DFT results

## LiNbO3-type ZnTiO3 in R3c, Pd substituting for Ti, 1 in 8
LDA results
calculated largest E_g near the Fermi energy: 1.579 eV
calculated E_gap (HOMO-LUMO): 1.579 eV
experiment: undoped ZnTiO3 (R-3): band gap = 3.1 eV

## Cr2Rh5 (001) surface in C2/c, #15, 13.5 Å film
r2SCAN results
remark: doubtful
workfunction: 4.3 eV

## X1-Lu2SiO5
r2SCAN+rVV10 results
calculated largest E_g near the Fermi energy: 5.225 eV
calculated E_gap (HOMO-LUMO): 5.225 eV
experiment: Lu2SiO5 (C2/c): optical gap = 6.6 eV (8 K)

## TaAu5 in P-62m, #189
HSE12s results
calculated E_gap: 0.0 eV